Simulation summary

rhombohedral InGa2AlO6 in R-3, no. 148, 10 GPa by DFT (LDA) => calculated band gap 3.09 eV
monoclinic Ac4N2Se3 in C2/m, no. 12 by DFT-PBEsol => calculated density 7.908 g/cc, mean NN distance 2.602 Å, cell parameter a 14.11 Å, lattice parameter b 4.247 Å, cell parameter along the c axis 9.937 Å, conventional unit cell angle β 124.2 deg
tetragonal ZrSi4C5 in I-4, no. 82 by PET-OMAD-S (machine-learned potential) => formation energy from the elements -0.10 eV atom⁻¹
beta-tellurium trioxide, (0001) plane strained biaxially by -3% by SOGGA11-X => calculated direct band gap 5.330 eV, E_strain 12.33 meV atom⁻¹, average in-plane stress (tensile positive) -5.583 GPa
tetragonal Ca4CdAs in P4/mmm, no. 123 by BEEF-vdW => near-Fermi-level density of states (DOS, window half-width ≈ 0.2 eV) 0.486 states/eV per atom
Ga7AlS8 in P3m1, -0.5% uniaxial strain along [11-20] by DD-RSH-CAM => calculated band gap 2.53 eV
HgTe in P3221 by PET-OMAD-S (machine-learned potential) => wavenumber of the lowest-lying optical phonon at the Brillouin zone centre (negative if imaginary) 18.17 cm^-1
trigonal ordered Sn0.25Si0.75 in P3m1, no. 156, fixed GeSi3 cell by SevenNet-l3i5 (machine-learned potential) (remark: without LO-TO splitting) => top zone-centre optical mode 477 cm^-1
tetragonal NiAuSn in I4/mmm, no. 139, -1.5% uniaxial deformation along [100] by r2SCAN+rVV10 => near-Fermi-level density of states (DOS, window half-width ≈ 0.2 eV) 0.625 states/eV per atom, E_strain 1.267 meV atom⁻¹, uniaxial stress (tension positive) -1.544 GPa
orthorhombic BeCdSe2 in Pna21, no. 33 by r2SCAN+D3(BJ) => effective mass of electrons 0.19 m_0
rhombohedral RaSrF2 in R-3m, no. 166 by r2SCAN+rVV10 => formation energy from the elements -3.08 eV atom⁻¹
NiPtCu8 in P4/m, +1.6% biaxial strain in the (001) plane by GAM (remark: doubtful) => near-Fermi-level density of states (DOS, window half-width ≈ 0.2 eV) 0.429 states/eV per atom
monoclinic MgCd2ZnS2O2 in Pm, no. 6 by DFT (LDA) => formation energy from the elements -1.35 eV atom⁻¹
trigonal RbLiTeBr6 in P312, no. 149 by DFT-PBEsol => formation energy from the elements -1.10 eV atom⁻¹
orthorhombic K2ZnS2 in Ibam, no. 72 by DFT-HSE06 => calculated density 2.596 g/cc, mean NN distance 2.711 Å, cell parameter a 6.760 Å, lattice parameter b 12.65 Å, cell parameter along the c axis 6.212 Å, average of the 2 shortest interatomic distances from the S site 2.386 Å [measured: a = 6.739 Å (300 K, powder XRD, on the paper's own axes)]
trigonal LiScTe2 in P-3m1, no. 164 by r2SCAN+D3(BJ)-ATM => mean electronic dielectric constant ε∞ 9.777, isotropically averaged refractive index n(λ → ∞) 3.127
monoclinic NaAuC2 in C2/m, no. 12 by DFT-HSE06 => calculated band gap 1.78 eV
trigonal Cd3Zn3S2Se4 in P3m1, no. 156 by DFT-PBEsol => elastic modulus C13 40.69 GPa, elastic modulus C33 112.2 GPa, elastic modulus C44 17.64 GPa, Hill-averaged Poisson ratio 0.344, vL (polycrystal) 4.073 km/s, aggregate shear-wave velocity VS 1.988 km/s
monoclinic In2S3 (indium sulfide) in C2/m, no. 12 by PET-OMAD-S (machine-learned potential) => formation energy from the elements -0.57 eV atom⁻¹ [measured: In2S3 (I41/amd): formation enthalpy = -82.8 kcal/mol, or -0.718 eV/atom (Knudsen mass spectrometry)]
trigonal CaTc2O8 in P-3m1, no. 164 by PET-OMat-S+D3(BJ) (machine-learned potential) => VRH shear modulus G 17.37 GPa, Hill-averaged Young's modulus 41.85 GPa, elastic modulus C11 74.33 GPa, elastic modulus C12 14.17 GPa, elastic modulus C13 12.55 GPa, elastic modulus C33 21.65 GPa
Lu2BiSbO6 in R3 by DFT-r2SCAN (remark: doubtful: two programs disagree under PBEsol) => cell parameter along the c axis 15.57 Å, mean bond length at the Sb site for 6-fold coordination 2.578 Å
YLu3Sb2Se2 in Cm by DFT-PBEsol => θD from elastic constants 259.8 K
monoclinic PbV2O6 (lead metavanadate) in C2/m, no. 12 by DFT-PBEsol (remark: without LO-TO splitting) => top zone-centre optical mode 964 cm^-1
monoclinic Pd2Cl5F3 in Cm, no. 8 by DFT-r2SCAN => cell volume per atom 19.3 Å3/atom